* YSb3Se6 in P2_1/c: r2SCANh enthalpy of formation -0.75 eV per atom
* cubic caesium cadmium bromide: r2SCAN+rVV10 enthalpy of formation -1.48 eV per atom; vs observed: CsCdBr3 (P63/mmc): formation enthalpy = -743 kJ/mol (powder, 298.1 K, solution calorimetry)
* Tb2MgNi6Al9 in P6/mmm: DFT-r2SCAN enthalpy of formation -0.65 eV per atom
* Y2Mg2Ru in I4/mmm: r2SCAN+rVV10 enthalpy of formation -0.23 eV per atom
* ordered Hg0.25Cd0.75S in P-43m: r2SCAN+rVV10 enthalpy of formation -0.64 eV per atom
* rock salt beryllia: DFT-HSE06 enthalpy of formation -2.37 eV per atom; vs observed: BeO (wurtzite, P63mc): formation enthalpy = -609.6 kJ/mol (298 K)
* Ba3Al2Si3 in Cmcm: vdW-DF3-opt2 enthalpy of formation -0.42 eV per atom
* Hf5AlSi2 in I4/mcm: DFT-r2SCAN enthalpy of formation -0.60 eV per atom
* Fe2Co in P-3m1: DFT-r2SCAN enthalpy of formation -0.17 eV per atom
* ordered AgInTe1.5Se0.5 in C2: DFT-r2SCAN enthalpy of formation -0.41 eV per atom
* Li2Zr2Rh2TlSb in P-4m2: DFT-r2SCAN enthalpy of formation -0.69 eV per atom
* Li3Au5S4 in R-3m: HSEsol enthalpy of formation -0.57 eV per atom